formula  symmetry  case  experimental value  method  remark  result
Mg2Si  Fm-3m  (111) surface  -  DFT-r2SCAN  on (111), next to Mg and Si  barrier to splitting gaseous H2 in r2SCAN 0.919 eV; energy of H2's fragments side by side in r2SCAN 0.76 eV; transition-state energy for splitting H2 in r2SCAN 0.92 eV
Ba3Au2  R-3  -  -  DFT-r2SCAN  -  volume 38.2 Å³/atom
VPd3  Pm-3m  -  -  DFT-r2SCAN  -  magnetic moment 0.00 μB/atom
beta′-MoO3  P21/c  (001) surface, on: anion, u: Mo 0.7  -  r2SCAN+U with 0.7 eV on Mo  -  adsorption energy of H on an anion -0.72 eV
Bi7O72ScV24  C2  -  -  DFT-HSE06  -  calculated band gap with spin-orbit coupling 3.69 eV
Mn3Pd5  Cmmm  (221) surface  -  DFT-r2SCAN  on (221), S next to Mn, H to Pd  barrier to splitting adsorbed H2S in r2SCAN 0.09 eV; transition-state energy for splitting H2S in r2SCAN -0.371 eV
rocksalt NdSe  Fm-3m  -  -  r2SCAN+rVV10  -  bulk modulus 82 GPa
AsInTeZn  Pmn2_1  -  -  DD-RSH-CAM with spin-orbit coupling  -  calculated excess of the least direct gap over the band gap by DD-RSH-CAM 0.00 eV
double perovskite Br6Cs2NaY  -  -  -  DFT-HSE06  -  calculated band gap 5.45 eV
HfO4Zr  P2_1  -  -  DFT-HSE06  -  calculated band gap 5.73 eV
Au3Bi2KNa2  R-3m  spin-paired calculation  -  r2SCAN+rVV10  -  density 8.60 g/cm³; cohesive energy 2.83 eV/atom; states at Fermi level 0.01 per eV per atom
FeGa2O12P3(10-1)  C2  -  -  r2SCAN+U  -  ionization potential 7.97 eV
zinc-blende AlP  F-43m  -  -  HSEsol  -  volume 20.3 Å³/atom
S4Sc5Si  I4/m  -  -  DFT-r2SCAN  -  bulk modulus 98 GPa
Cl2O8Ti3Y2(110)  Pbcn  -  -  DFT-r2SCAN  -  ionization potential 7.10 eV
BiLa4Pb2  I-42d  -  -  r2SCAN+rVV10  -  shear modulus 26 GPa; Young's modulus 67 GPa
As2Zn3  P4_2/nmc  -  -  r2SCAN+rVV10  -  magnetic moment 0.00 μB/atom
GeO4Si  P3_121  substitutional vanadium on the Ge site  -  the study of a defect (r2SCAN, against HSE06's band edges)  -  defect's formation energy in mid-gap, under the growth that favours it 0.50 eV
AlGeO2(01-12)  R-3m  -  -  DFT-r2SCAN  -  surface energy 0.95 J/m2
FeNi12Sn3  P4/mmm  -  -  DFT-r2SCAN  -  mean energy of a set of vacancies 1.15 eV
CdPSbSn  I2_12_12_1  -  -  the study of doping limits (r2SCAN+rVV10, against HSE06's band edges)  -  p-type doping limit above the valence-band top -0.12 eV; n-type doping limit below the conduction-band bottom -0.48 eV
CaLiSb(210)  Pnma  -  -  r2SCAN+rVV10  -  surface energy 0.78 J/m2
In3La5Mg(10-10)  P6_3/mcm  -  -  DFT-r2SCAN  on (10−10), with the saddle 0.69 eV below the gas  barrier to splitting gaseous H2O in r2SCAN 0.00 eV
cubic In2O3  -  spin-paired calculation  In2O3 (Ia-3): volume 12.94 Å³/atom (diffraction)  r2SCAN+rVV10  -  volume 13.0 Å³/atom
IrNi2(110)  Immm  -  -  DFT-r2SCAN  -  surface energy 2.17 J/m2
B2Pt13  P-1  H_i  -  DFT-r2SCAN  -  binding energy of one added H atom -0.09 eV; volume that one added H atom takes up 3.5 Å³; change of the cell's net moment with one H atom added 0.00 μB
Cu4SeTe3  Pmn2_1  neutral V_Cu  -  DFT-r2SCAN  -  change of the net moment by a vacancy 0.00 μB
Ni2SnTb2(010)  Immm  spin-paired calculation  -  DFT-r2SCAN  -  surface energy 1.28 J/m2
BiGe4P15Si4Zn8  P1  -  -  r2SCANh  -  formation energy -0.30 eV/atom
alpha-MnNaO2  -  neutral V_Mn, Mn-rich chemical potentials  -  r2SCAN+U  -  formation energy 5.66 eV
ilmenite-type O3SnZn  R-3  -  -  DFT-r2SCAN  -  volume 11.4 Å³/atom
Ge2O6V  C2/c  -  -  r2SCAN+U  -  calculated band gap 1.14 eV